Simulation summary

| Crystal | Space group | System | Functional | Volume [Å³/atom] | observed |
|---|---|---|---|---|---|
| Ir$_2$RhPt | P4mm, no. 99 | - | PET-MAD-S 1.6 (machine-learned potential) | 14 | - |
| zinc-blende BP | F-43m | - | BLYP | 12 | volume 11.77 Å³/atom (diffraction) |
| rock-salt PbSe | Fm$\bar{3}$m, no. 225 | (001) biaxial strain, ε = +1.5% | r2SCAN | 30 | unstrained PbSe (Fm-3m): volume 28.45 Å³/atom (120 K, diffraction) |
| ordered Ga$_{0.75}$Al$_{0.25}$As | R3m, no. 160 | - | PBEsol | 23 | - |
| L11 PtCu | R-3m | - | PET-OMAD-S (machine-learned potential) | 13 | - |
| LiRhAl$_2$ | Fm$\bar{3}$m, no. 225 | - | LDA | 13 | volume 13.35 Å³/atom (diffraction) |
| NaSbN$_2$ | R$\bar{3}$m, no. 166 | - | MACE-MPA-0 (machine-learned potential) | 13 | - |
| rock-salt ScBi | - | - | PBEsol | 26 | - |
| Al$_2$Ir | P4/mmm, no. 123 | - | PW91 | 17 | - |
| B1 LiH | - | - | PET-OMAD-S (machine-learned potential) | 8 | volume 8.16 Å³/atom (diffraction) |
| zinc-blende BeS | F$\bar{4}$3m, no. 216 | - | PET-OMAD-S (machine-learned potential) | 14 | - |
| zinc-blende InP | F$\bar{4}$3m, no. 216 | uniaxially strained by -1.2% along [111] | PBEsol | 25 | unstrained InP (F-43m): volume 25.03 Å³/atom (diffraction) |
| GaB3As4 | P-43m | - | TPSS | 16 | - |
| Cu3AlGa2O6 | C2/m | - | PBEsol | 11 | - |
| hexagonal H$_2$CdO$_2$ | - | (0001) biaxial strain, ε = +2% | PBEsol+D3 | 9 | unstrained H2CdO2 (Cm): volume 9.85 Å³/atom (diffraction) |
| pyrite-type CoSe$_2$ | - | - | PBEsol | 16 | volume 16.76 Å³/atom (diffraction) |
| Pt2Al3 | P-3m1 | +0.5% uniaxial strain along [0001] | r2SCAN | 16 | - |
| B2 PdCu | Pm$\bar{3}$m, no. 221 | - | r2SCAN | 13 | volume 13.34 Å³/atom (diffraction) |
| tetragonal CsO$_2$ | - | (110) biaxial strain, ε = +2% | PBEsol | 23 | unstrained CsO2 (I4/mmm): volume 24.55 Å³/atom (diffraction) |
| LiAlSi | F-43m | at 10 GPa | rSCAN | 15 | LiAlSi (F-43m) at ambient pressure: volume 17.38 Å³/atom (diffraction) |
| rock-salt RbCl | Fm$\bar{3}$m, no. 225 | P = 2 GPa | PBE | 34 | RbCl (Fm-3m) at ambient pressure: volume 35.60 Å³/atom (diffraction) |
| V$_2$AlC MAX phase | - | - | PBEsol | 12 | - |
| PtS | P4$_2$/mmc, no. 131 | - | PBEsol | 18 | volume 18.36 Å³/atom (diffraction) |
| YGa$_2$ | P6/mmm, no. 191 | - | PBE | 21 | volume 21.05 Å³/atom (diffraction) |
| ordered Al$_{0.5}$Ga$_{0.5}$P | P$\bar{4}$m2, no. 115 | - | GFN1-xTB (tight binding) | 22 | - |
| face-centered cubic Pt | - | - | PBEsol | 15 | volume 15.08 Å³/atom (diffraction) |
| L12 MgAg$_3$ | - | (001) biaxial strain, ε = -2.4% | PBE | 18 | unstrained MgAg3 (Pm-3m): volume 17.34 Å³/atom (diffraction) |
| bcc K | - | - | PET-OMAD-S (machine-learned potential) | 70 | volume 71.77 Å³/atom (66 K, diffraction) |
| zinc-blende AlP | F$\bar{4}$3m, no. 216 | - | GFN1-xTB (tight binding) | 22 | - |
| MgZn$_2$SeTe$_2$ | I$\bar{4}$m2, no. 119 | - | PET-OMat-S+D3(BJ) (machine-learned potential) | 28 | - |
| Li2CuSb | F-43m | -2% uniaxial strain along [111] | PBEsol | 15 | - |
| KTaO$_3$ | Pm$\bar{3}$m, no. 221 | (001) biaxial strain, ε = -2% | PET-OMAD-S+D3(BJ) (machine-learned potential) | 12 | unstrained KTaO3 (Pm-3m): volume 12.69 Å³/atom (298 K, diffraction) |